DFT results

SevenNet-l3i5 (machine-learned potential) run on Al5GaN6 in R3, rhombohedral finished: atomic volume = 11 Å3/atom
EDIP (force field) run on 2H-SiC in P63mc, started as wurtzite finished: atomic volume = 10 Å3/atom; vs experiment: volume = 10.34 Å³/atom (diffraction)
DFT-PBEsol run on ordered Mg0.25Zn0.75O in P3m1, trigonal, +1.6% biaxial strain parallel to (0001), zero out-of-plane strain finished: harmonic mean of the directional hole effective masses = 0.598 m₀, strain energy per atom = 5.601 meV atom⁻¹, avg. in-plane stress (+ = tension) = 4.839 GPa
EAM (force field) run on CuNiCo in Cm, monoclinic, under uniaxial strain of -1% in the [010] direction finished: strain energy per atom = 0.721 meV atom⁻¹, uniaxial stress (+ tensile, − compressive) = -2.086 GPa
DFT-PBEsol run on GaAlO3 in Pmn21 finished: largest Al–ligand distance in the first coordination shell = 1.805 Å
DFT-r2SCAN run on Ti2ZrPb3O9 in P4/mmm, tetragonal finished: CBM effective mass = 0.78 m₀
DFT-PBE run on Pd3HgCd3Sn in Pm, -2% biaxial strain in the (100) plane finished: largest Pd–ligand distance in the first coordination shell = 3.570 Å, strain along the (100) plane normal = 2.585 %
optB88-vdW run on KPb2O6I in Fm-3m finished: theoretical bandgap = 2.2 eV